Computed values

## SrSn2As2 (R-3m), +1.6% biaxial strain in the (0001) plane
revPBE+D3(BJ) results
minimum optical phonon frequency ω_min at the Γ point (imaginary modes negative): 69.42 1/cm

## HfO8TiZr2 (P2, #3), P2 configuration, 25% heteroatomic pairs
PBEsol results
cell volume per atom: 13.4 Å^3/atom

## AlO3Y (R32, #155), at 8 gigapascals
PBEsol results
volume change: -4.064 %

## Ba2Cu3O7Sm (Pmmm, #47)
PBEsol results
lattice constant a: 3.803 angstrom
unit cell dimension b: 3.875 angstrom
c-axis lattice parameter: 11.53 angstrom
density ρ: 7.110 g/cm³
mean nearest-neighbor separation: 2.073 angstrom
minimum first-shell distance around Ba: 2.723 angstrom
observed: a = 3.85, b = 3.906, c = 11.734 Å (diffraction, on the paper's own axes)

## w-BN (P63mc), +1.5% uniaxial strain along [0001]
PBEsol+D3(BJ) results
minimum optical phonon frequency ω_min at the Γ point (imaginary modes negative): 467.6 1/cm
mean high-frequency relative permittivity: 4.658
observed: unstrained BN (phase not stated): electronic permittivity 4.5 (optical dielectric constant)

## MoSSe3W, sheet
PBEsol results
remark: doubtful
electron affinity (EA): 3.97 eV

## ordered PbS0.5Se0.5 (R-3m, #166), (0001) in-plane biaxial strain of +0.5%
r2SCAN results
calculated bandgap: 0.64 eV
observed: unstrained PbS0.5Se0.5 (alloy, Fm-3m): band gap 0.33 eV (300 K)

## N3Ta2V (P-6, #174), uniaxially strained by +1.6% along [1-100], zero transverse strain
PBEsol results
calculated bandgap: 0.00 eV

## As2CaMg2 (P-3m1, #164)
PBEsol results
density ρ: 3.452 g/cm³
mean nearest-neighbor separation: 2.722 angstrom
lattice constant a: 4.338 angstrom
c-axis lattice parameter: 7.041 angstrom
mean distance d_avg of the 7 nearest atoms from the As site: 2.828 angstrom
observed: density 3.4 g/cm³ (Al2CaSi2 type, X-ray density), a = 4.34, c = 7.13 Å (Al2CaSi2 type, X-ray diffraction)

## InSbTe3, sheet, +2% uniaxial strain along a shortest lattice vector
PET-MAD-S 1.6 (machine-learned potential) results
energy relative to the unstrained structure: -0.519 meV atom⁻¹
uniaxial stress (tension positive): 0.099 N/m

## AlN (Fm-3m), -2% biaxial strain in the (001) plane
PBE results
density ρ: 4.138 g/cm³
mean nearest-neighbor separation: 1.994 angstrom
minimum first-shell distance around N: 1.994 angstrom
longest N bond length in the first coordination shell: 2.069 angstrom
lattice strain perpendicular to the (001) planes: 1.684 %
observed: unstrained AlN (wurtzite, P63mc): density 3.3 g/cm³ (298 K)

## InGaAs2 (P3m1), -2% biaxial strain in the (10-10) plane
PBE results
minimum optical phonon frequency ω_min at the Γ point (imaginary modes negative): 41.44 1/cm

## Mg2O8Pd3 (P63mc, #186)
PBEsol results
remark: without LO-TO splitting
highest phonon wavenumber at q = 0 (without LO–TO splitting): 664 1/cm

## ScInN2 (P3m1), +1.5% biaxial strain in the (0001) plane, other dimensions held
r2SCAN results
calculated lowest direct band-gap energy E_dir: 1.683 eV

## CuAu-type NiPt
r2SCAN results
density of states N(E) averaged over approximately EF ± 0.2 eV: 1.023 states/eV per atom
mean Fermi speed: 4.163 10⁵ m/s
spin polarization around the Fermi energy: -63.34 %
largest local magnetic moment (spin contribution): 0.963 Bohr magnetons
observed: Ni0.5Pt0.5 (alloy, Fm-3m): ordered moment 0.28 μB (for Ni, magnetic diffuse neutron scattering)

## NbCr2CN2 (P3m1)
PBEsol results
cell volume per atom: 9.0 Å^3/atom